Simulation summary

compound & symmetry & case & functional & remark & result & lab value \\
\hline
B3As2Sb & I-4m2 & -1% biaxial strain in the (001) plane & WC & - & atomic volume 14.7 Å³ per atom & - \\
ordered Zr$_{0.5}$Ti$_{0.5}$Si & Amm2, No. 38 & - & r2SCAN meta-GGA & - & total EPC strength λ 0.162; conduction-electron mean free path at room temperature 15.80 nm & - \\
MgAl$_{2}$SnAs$_{4}$ & I$\bar{4}$2m, No. 121 & - & PET-MAD-S 1.6 (machine-learned potential) & - & elastic stiffness coefficient c$_{44}$ 39.94 GPa; highest zone-center phonon frequency of the computed cell 350.0 cm-1; Poisson's ratio (Voigt–Reuss–Hill average) 0.285; longitudinal acoustic velocity (polycrystalline average) 4.918 km s⁻¹; transverse wave speed c$_{T}$ in a polycrystalline solid 2.697 km s⁻¹; elastic-constant Debye temperature T$_{D}$ 305.2 K & - \\
ScRuNiSn & F$\bar{4}$3m, No. 216 & - & HSE06 hybrid DFT & - & near-Fermi-level density of states (DOS, window half-width ≈ 0.2 eV) 0.614 states/eV per atom; Fermi velocity averaged over the Fermi surface 4.543 10⁵ m/s; elastic stiffness coefficient c$_{11}$ 134.9 GPa; elastic stiffness coefficient c$_{12}$ 177.1 GPa; elastic stiffness coefficient c$_{44}$ 87.72 GPa & - \\
HgRhNiIn & F$\bar{4}$3m, No. 216 & - & r2SCAN meta-GGA & - & lowest zone-center optical phonon frequency (negative if imaginary) 112.8 cm-1 & - \\
germanium dioxide & Pa$\bar{3}$, No. 205 & - & r²SCAN+D3(BJ)-ATM & - & atomic volume 8.6 Å³ per atom & GeO2 (P42/mnm): volume 9.26 Å³/atom (diffraction) \\
Na$_{2}$GeN$_{2}$ & I4/mmm, No. 139 & - & HSEsol & - & calculated direct gap E$_{g}$,dir 1.624 eV & - \\
La$_{4}$Co$_{3}$IrGe$_{4}$ & I$\bar{4}$2m, No. 121 & - & GGA-PBEsol & - & near-Fermi-level density of states (DOS, window half-width ≈ 0.4 eV) 0.741 states/eV per atom; spin polarisation of the electronic states near the Fermi level 10.31 %; G$_{VRH}$ 34.19 GPa; modulus of elasticity (Hill average) 87.98 GPa; highest zone-center phonon frequency of the computed cell 251.8 cm-1; largest atomic spin magnetic moment 0.604 Bohr magnetons & - \\
CuAu-ordered copper indium sulfide & - & ε$_{biax}$ = +1% in the (001) plane, all other strains zero & GGA-PBEsol & - & lowest zone-center optical phonon frequency (negative if imaginary) 67.45 cm-1 & - \\
LaTe2 & C2/m & +1.5% uniaxial strain along [100], other dimensions held & RS-DDH & - & calculated direct gap E$_{g}$,dir 1.389 eV & - \\
BeZnSeTe & R3m & +3% uniaxial strain along [1-100] & GGA-PBEsol & doubtful & ε$_{s}$ 9.8 & - \\
SrCaPt$_{2}$Ga & Imm2, No. 44 & - & DFT-LDA & doubtful: it includes the strain energy of another functional's geometry & formation energy from the elements -0.87 eV per atom & - \\
RbZnSb & P6$_{3}$/mmc, No. 194 & - & r2SCAN meta-GGA & - & electron effective mass 0.07 m₀ & - \\
Pt$_{2}$CuAl & P4/mmm, No. 123 & - & r2SCAN meta-GGA & - & a 3.969 Å; length of lattice vector c 3.491 Å; crystallographic density D$_{x}$ 14.51 g/cm^3; mean NN distance 2.643 Å & - \\
CuAg$_{2}$C$_{3}$N$_{3}$S$_{3}$ & Cm, No. 8 & - & GGA-PBEsol & - & atomic volume 19.8 Å³ per atom & - \\
ZrFeRhGa & F$\bar{4}$3m, No. 216 & at 9 GPa & GGA-PBEsol & without LO-TO splitting & highest-frequency Γ mode without LO–TO splitting 245 cm-1 & - \\
Be$_{2}$SnGeBi$_{2}$As$_{2}$ & C2, No. 5 & - & HISS & doubtful & calculated direct gap E$_{g}$,dir 0.638 eV & - \\
zinc gallate & Imma, No. 74 & - & GGA-PBEsol & - & G$_{VRH}$ 80.15 GPa; modulus of elasticity (Hill average) 211.4 GPa; Poisson's ratio (Voigt–Reuss–Hill average) 0.319; longitudinal acoustic velocity (polycrystalline average) 6.979 km s⁻¹; transverse wave speed c$_{T}$ in a polycrystalline solid 3.598 km s⁻¹; elastic-constant Debye temperature T$_{D}$ 551.3 K & ZnGa2O4 (Fd-3m): Young's modulus 227 GPa (polycrystal) \\
zinc oxide & R3m, No. 160 & - & MS2 & - & calculated bandgap 0.71 eV & ZnO (phase not stated): band gap 3.37 eV (direct, bulk, approximate) \\
Rb4ClBr3 & Pm-3m & +2.4% uniaxial strain along [110], other dimensions held & BEEF-vdW & - & lowest zone-center optical phonon frequency (negative if imaginary) 29.49 cm-1 & - \\
TiMoRuPt & Pmmm & - & GGA-PBEsol & - & near-Fermi-level density of states (DOS, window half-width ≈ 0.2 eV) 0.977 states/eV per atom; Fermi velocity averaged over the Fermi surface 4.593 10⁵ m/s; G$_{VRH}$ 105.5 GPa; modulus of elasticity (Hill average) 278.9 GPa; Drude plasma energy ħω_p averaged over directions 6.803 eV; orientation-averaged ρλ product 5.923 10⁻¹⁶ Ω m² & - \\
indium bismuthide & P4/nmm, No. 129 & (001)-plane biaxial strain: +1.6% & rev-vdW-DF2 & - & atomic volume 31.9 Å³ per atom & unstrained InBi (P4/nmm): volume 29.88 Å³/atom (diffraction) \\
Sn$_{2}$Ge$_{3}$S$_{2}$Se$_{3}$ & R3m, No. 160 & - & HSE06 hybrid DFT & - & calculated bandgap 0.26 eV & - \\
B4P2AsSb & Pmm2 & - & GFN1-xTB (tight binding) & - & longitudinal acoustic velocity (polycrystalline average) 7.999 km s⁻¹; transverse wave speed c$_{T}$ in a polycrystalline solid 4.957 km s⁻¹; elastic-constant Debye temperature T$_{D}$ 687.0 K & - \\
Sr2CuPbTe4 & P2/m & - & optPBE-vdW & - & atomic volume 34.6 Å³ per atom & - \\
Sc4P3Se & Pm-3m & - & GGA-PBEsol & - & Poisson's ratio (Voigt–Reuss–Hill average) 0.230; longitudinal acoustic velocity (polycrystalline average) 6.992 km s⁻¹; transverse wave speed c$_{T}$ in a polycrystalline solid 4.139 km s⁻¹; elastic-constant Debye temperature T$_{D}$ 517.1 K & - \\
Mn2AlB2 MAB phase & Cmmm & +1% biaxial strain in the (001) plane & r2SCAN meta-GGA & - & near-Fermi-level density of states (DOS, window half-width ≈ 0.2 eV) 0.318 states/eV per atom; spin polarisation of the electronic states near the Fermi level 57.51 %; largest atomic spin magnetic moment 0.550 Bohr magnetons; elastic strain energy 3.123 meV atom⁻¹; average in-plane stress (tensile positive) 5.530 GPa & unstrained Mn2AlB2 (Cmmm): ordered moment 0.71 μB (for Mn, 1.6 K, neutron powder diffraction) \\
Zr$_{2}$CuSn & P4/mmm, No. 123 & - & HSE12s & - & calculated bandgap 0.00 eV & - \\
Re$_{4}$CoNiSn$_{6}$ & Immm, No. 71 & - & optPBE-vdW & - & atomic volume 20.0 Å³ per atom & - \\
HfZnNiAl & P6$_{3}$mc, No. 186 & - & r²SCAN+SOC & - & atomic volume 15.1 Å³ per atom & - \\
ReRh$_{2}$ & Cmcm, No. 63 & ε$_{biax}$ = +2% in the (010) plane, all other strains zero & BEEF-vdW & - & near-Fermi-level density of states (DOS, window half-width ≈ 0.2 eV) 0.741 states/eV per atom; elastic strain energy 23.10 meV atom⁻¹; average in-plane stress (tensile positive) 12.60 GPa & - \\
Mg$_{3}$GaN & Pm$\bar{3}$m, No. 221 & - & HSE06 hybrid DFT & - & formation energy from the elements -0.38 eV per atom & - \\